Zn₃AuRh₂ (Cmmm, No. 65) was studied in r2SCAN meta-GGA, where its computed electronic band gap equals 0.00 eV.

orthorhombic perovskite lanthanum gallate (+4.5% shear strain between [001] and [010]) was studied in DD-RSH-CAM, where its computed electronic band gap equals 6.66 eV. Measurements on unstrained LaGaO3 (orthorhombic perovskite, Pnma) find a band gap of 4.4 eV.

Within MGGAC, InMoO₄ (Cmmm, No. 65) is found to have a computed electronic band gap of 0.93 eV.

MgCdSe2 (R3m) was studied in HSE06 hybrid DFT, where its computed electronic band gap equals 2.29 eV.

zinc-blende beryllium selenide (+2.4% biaxial strain in the (111) plane, other dimensions held) was studied in LAK, where its computed electronic band gap equals 3.54 eV. As measured, unstrained BeSe (F-43m) has a band gap of 4.2 eV.

SrBa₃O₈ (Imm2, No. 44) was studied in HSE06 hybrid DFT, where its computed electronic band gap equals 4.14 eV.

Pt₂ZrS₂Te₄ (P3m1, No. 156) (+2.25% biaxial strain in the (0001) plane, other dimensions held) was studied in rVV10, where its computed electronic band gap equals 0.00 eV.

1T-hafnium disulfide (at 6 GPa) was studied in LMBJ, where its computed electronic band gap equals 1.19 eV. In experiments on HfS2 (1T octahedral layered, P-3m1) at ambient pressure, the band gap is 1.96 eV.